DFT results

* NaLiMo2O4 [C2/m], +0.8% biaxial strain in the (100) plane: DFT (PBEsol) a 11.06 Å, lattice parameter b 2.833 Å, cell parameter along the c axis 5.111 Å, D_calc 5.981 g cm⁻³, mean NN distance 2.094 Å, minimum first-shell coordination distance d_min of O 2.048 Å
* YLuV2O8 [I-4m2], +2% biaxial strain in the (001) plane: DFT (PBE) a 7.241 Å, cell parameter along the c axis 6.202 Å, D_calc 5.043 g cm⁻³, mean NN distance 1.824 Å, minimum first-shell coordination distance d_min of O 1.719 Å, maximum distance from O to its first-shell neighbors 1.722 Å
* Bi3SbTe6 [Pm], -1.2% uniaxial strain along [100]: r2SCAN+D3(BJ) a 7.474 Å, lattice parameter b 4.377 Å, cell parameter along the c axis 10.77 Å, D_calc 7.322 g cm⁻³, mean NN distance 3.054 Å, minimum first-shell coordination distance d_min of Sb 2.951 Å
* In3TeSeS [Cm]: r2SCAN+D3(BJ) a 20.72 Å, lattice parameter b 4.072 Å, cell parameter along the c axis 10.04 Å, D_calc 5.168 g cm⁻³, mean NN distance 2.629 Å, β (conventional cell) 117.8 degrees
* α-Ti [P63/mmc], +1% biaxial strain in the (0001) plane: DFT (PBE) a 2.969 Å, cell parameter along the c axis 4.610 Å, D_calc 4.518 g cm⁻³, mean NN distance 2.872 Å, minimum first-shell coordination distance d_min of Ti 2.872 Å, maximum distance from Ti to its first-shell neighbors 2.969 Å [measured: unstrained Ti (hcp, P63/mmc): a = 2.95, c = 4.684 Å (298 K, average of several determinations); unstrained Ti (hexagonal, P63/mmc): density 4.54 g/cm³]
* LuGaO3 [P3m1]: DFT (PBEsol) (remark: doubtful) a 3.303 Å, cell parameter along the c axis 6.315 Å, mean NN distance 1.967 Å
* HfGeSi2N4O2 [P1, No. 1]: DFT (PBE) a 5.181 Å, lattice parameter b 5.527 Å, cell parameter along the c axis 5.530 Å, D_calc 4.708 g cm⁻³, mean NN distance 1.742 Å
* Zn3S2Se [Imm2, No. 44], -2% biaxial strain in the (010) plane: DFT (PBEsol) a 3.777 Å, lattice parameter b 11.76 Å, cell parameter along the c axis 5.339 Å, D_calc 4.752 g cm⁻³, mean NN distance 2.323 Å, minimum first-shell coordination distance d_min of Zn 2.307 Å
* Mo3AgS3 [P63/m]: DFT-LDA a 7.825 Å, cell parameter along the c axis 4.385 Å, D_calc 7.027 g cm⁻³, mean NN distance 2.493 Å
* Sn3GeSi2N8 [Pm, No. 6], +1.2% biaxial strain in the (001) plane: DFT (PBEsol) a 8.332 Å, lattice parameter b 3.214 Å, cell parameter along the c axis 8.232 Å, D_calc 5.194 g cm⁻³, mean NN distance 1.849 Å, minimum first-shell coordination distance d_min of Sn 1.994 Å
* GaIn3Se4 [I422, No. 97]: DFT (PBEsol) a 7.788 Å, cell parameter along the c axis 6.692 Å, D_calc 5.974 g cm⁻³, mean NN distance 2.791 Å, minimum first-shell coordination distance d_min of Se 2.619 Å, maximum distance from Se to its first-shell neighbors 2.619 Å
* B4 MgO, at 1.5 GPa: DFT (PBEsol) a 3.478 Å, cell parameter along the c axis 4.177 Å, D_calc 3.059 g cm⁻³, mean NN distance 2.008 Å, minimum first-shell coordination distance d_min of O 2.008 Å, maximum distance from O to its first-shell neighbors 2.085 Å [measured: MgO (Fm-3m) at ambient pressure: density 3.58 g/cm³ (Irtran 5)]
* Nb4CP3 [Pmmm, No. 47], at 5 GPa: DFT (PBEsol) a 3.367 Å, lattice parameter b 4.861 Å, cell parameter along the c axis 7.035 Å, D_calc 6.872 g cm⁻³, mean NN distance 2.347 Å, minimum first-shell coordination distance d_min of C 2.209 Å
* NbTaNa2O6 [Amm2, No. 38], +0.8% uniaxial strain along [010]: DFT (PBE) a 7.894 Å, lattice parameter b 5.682 Å, cell parameter along the c axis 5.669 Å, D_calc 5.431 g cm⁻³, mean NN distance 2.038 Å, minimum first-shell coordination distance d_min of Ta 1.932 Å
* Zn2SSe [P3m1, No. 156]: DFT (PBEsol) a 3.885 Å, cell parameter along the c axis 25.46 Å, D_calc 4.827 g cm⁻³, mean NN distance 2.356 Å, minimum first-shell coordination distance d_min of S 2.316 Å, maximum distance from S to its first-shell neighbors 2.357 Å
* Pt6InBi [P4/mmm]: DFT (PBE) a 4.103 Å, cell parameter along the c axis 8.224 Å, D_calc 17.92 g cm⁻³, mean NN distance 2.866 Å, minimum first-shell coordination distance d_min of Bi 2.901 Å, maximum distance from Bi to its first-shell neighbors 2.956 Å
* PbCoTb [Pmc21, No. 26]: DFT (PBE) a 4.731 Å, lattice parameter b 7.454 Å, cell parameter along the c axis 7.346 Å
* GaNiMg2O5 [Ima2, No. 46]: PBE+U a 13.93 Å, lattice parameter b 5.197 Å, cell parameter along the c axis 5.179 Å
* Ge2SeTe [R-3m]: DFT (PBEsol) a 4.059 Å, cell parameter along the c axis 19.81 Å, D_calc 6.200 g cm⁻³, mean NN distance 2.836 Å
* CaKCO3F [P-6m2, No. 187], -2% biaxial strain in the (0001) plane: r2SCAN meta-GGA a 4.984 Å, cell parameter along the c axis 4.512 Å, D_calc 2.706 g cm⁻³, mean NN distance 1.774 Å, minimum first-shell coordination distance d_min of K 2.760 Å, maximum distance from K to its first-shell neighbors 2.878 Å [measured: unstrained CaKCO3F (P-6m2): a = 5.101, c = 4.455 Å (295 K, diffraction)]
* Ni3Mn2CrP3 [Amm2, No. 38], -1% biaxial strain in the (010) plane: DFT (PBEsol) a 3.403 Å, lattice parameter b 10.06 Å, cell parameter along the c axis 5.772 Å, D_calc 7.239 g cm⁻³, mean NN distance 2.236 Å, minimum first-shell coordination distance d_min of Mn 2.317 Å
* ScAlO3 [R3c], -3.6% uniaxial strain along [0001]: DFT (PBEsol) a 5.103 Å, cell parameter along the c axis 12.67 Å, D_calc 4.182 g cm⁻³, mean NN distance 1.907 Å, minimum first-shell coordination distance d_min of Sc 2.055 Å, maximum distance from Sc to its first-shell neighbors 2.214 Å [measured: unstrained ScAlO3 (perovskite, Pnma): density 4.28 g/cm³]
* Al3GaAs3Sb [R3m, No. 160]: DFT (PBEsol) a 8.208 Å, cell parameter along the c axis 10.04 Å, D_calc 4.228 g cm⁻³, mean NN distance 2.496 Å
* MoSnS3Se [P3m1, No. 156]: rVV10 a 3.582 Å, cell parameter along the c axis 11.88 Å, D_calc 4.904 g cm⁻³, mean NN distance 2.560 Å, minimum first-shell coordination distance d_min of S 2.503 Å, maximum distance from S to its first-shell neighbors 2.582 Å